Computed values

[DFT-PBE] tetragonal TiCo2Al in P4/mmm: electronic density of states near the Fermi level (within about 0.2 eV) = 0.429 states/eV per atom, average Fermi velocity = 3.335 10⁵ m/s, spin polarisation in the vicinity of the Fermi level = 68.52 %, maximum spin magnetic moment on a single atom = 0.640 μ_B [expt.: TiCo2Al (Fm-3m): ordered moment = 0.35 μB (for Co)]
[DFT-PBE] tetragonal ordered InP0.8As0.2 in I-4m2 (remark: doubtful: the gap is so narrow that the bands may be inverted): directional harmonic mean hole mass ⟨1/mh*⟩⁻¹ = 0.053 m₀
[PET-OMAD-S (machine-learned potential)] orthorhombic WCrO6 in Cmm2: volume = 13.0 A^3/atom
[PBE+D3(BJ)] cubic aluminum antimonide, -2.4% uniaxial deformation along [110]: E_strained − E_unstrained = 4.306 meV atom⁻¹, uniaxial stress σ (positive in tension) = -1.972 GPa